PbBiO2Cl (Cmcm), on the r2SCAN structure
functional: PBEsol with ACBN0's U's
calculated band gap: 2.57 eV
lab value: optical gap = 2.45 eV (at an unstated temperature, by diffuse reflectance, on a powder)

yellow-phase CsPbI$_{3}$
functional: PBEsol
calculated band gap: 2.38 eV